Calculated properties

| formula | space group | functional | volume [Å³/atom] | observed |
|---|---|---|---|---|
| hexagonal BaIn2P2 | P6_3/mmc | r2SCAN+rVV10 | 28 | BaIn2P2 (P21/m): volume = 26.92 Å³/atom (90 K, diffraction) |
| triclinic Ag20Ge10OS20 | P-1 | HSE06 | 22 | - |
| cubic Mg3Al2Ge3As8 | I-43m | PBEsol | 24 | - |
| MoSi2-type Au2Al | I4/mmm | PBEsol | 16 | - |
| monoclinic Mg3FeGeO6 | C2 | HSE06 | 10 | - |
| trigonal Mn2HfO6 | P-31m | r2SCAN | 10 | - |
| monoclinic Rb4La4HfOsTa6O28 | Cm | r2SCANh | 15 | - |
| triclinic Ga7RhO12 | P-1 | HSE06 | 11 | - |
| monoclinic Y11W12O45(BO3) | Cm | r2SCAN+U | 13 | - |
| chalcopyrite GaAlAs2 | I-42d | HSE06 | 23 | - |
| trigonal KLa7Pt2Rh2Te6 | P-3m1 | r2SCAN+rVV10 | 31 | - |
| monoclinic GaZr4P2Te4 | P2/m | r2SCAN | 26 | - |